Calculated properties

According to r2SCAN, high-temperature clinoenstatite (magnesium metasilicate) (C2/c, no. 15) (at 2.5 GPa) has a volume of 10.5 Å³ per atom. Experiment gives MgSiO3 (Pbca) at ambient pressure a volume of 10.41 Å³/atom (diffraction).
According to PBE, HgCdSeTe (R3m, no. 160) has a volume of 33.3 Å³ per atom.